When ZnGeN2 (Pna21) is measured, the highest zone-centre phonon is 785.9 cm⁻¹ (single crystal, polarized micro-Raman). MACE-MPA-0 (machine-learned potential) predicts that ZnGeN2 (zinc germanium nitride) [No. 166] (remark: without LO-TO splitting) has a highest optical phonon frequency at Γ of 524 1/cm.
MACE-MPA-0 (machine-learned potential) predicts that AsGa2N4Sb3 [No. 44] (remark: without LO-TO splitting) has a highest optical phonon frequency at Γ of 600 1/cm.
DFT (PBEsol) predicts that KCaCO3F [P-6m2] (-1.2% biaxial strain in the (0001) plane) (remark: without LO-TO splitting) has a highest optical phonon frequency at Γ of 1473 1/cm.
PET-OMat-S (machine-learned potential) predicts that CaHfNi4Si4 [No. 12] (remark: without LO-TO splitting) has a highest optical phonon frequency at Γ of 444 1/cm.
MACE-MPA-0 (machine-learned potential) predicts that Ag2PbAsI [P3m1] (+0.75% biaxial strain in the (0001) plane) (remark: without LO-TO splitting) has a highest optical phonon frequency at Γ of 171 1/cm.
DFT-LDA predicts that full-Heusler AlMn2V (remark: doubtful; without LO-TO splitting) has a highest optical phonon frequency at Γ of 390 1/cm.
MACE-MPA-0 (machine-learned potential) gives a sheet of WMoSe4 (+3% biaxial strain in its plane) (remark: without LO-TO splitting) a highest optical phonon frequency at Γ of 307 1/cm.
DFT (PBEsol) gives Al2Th3 [No. 127] (remark: without LO-TO splitting) a highest optical phonon frequency at Γ of 321 1/cm.
DFT (PBE) predicts that B2 ScRu [Pm-3m] (+1.5% uniaxial strain along [110]) (remark: without LO-TO splitting) has a highest optical phonon frequency at Γ of 211 1/cm.
SevenNet-l3i5 (machine-learned potential) predicts that AlGaY [No. 63] (remark: without LO-TO splitting) has a highest optical phonon frequency at Γ of 265 1/cm.
DFT (PBEsol) gives ordered ZnS0.25Se0.25Te0.5 [No. 111] (remark: without LO-TO splitting) a highest optical phonon frequency at Γ of 268 1/cm.
DFT-LDA gives CGeSi2 [No. 156] (remark: without LO-TO splitting) a highest optical phonon frequency at Γ of 721 1/cm.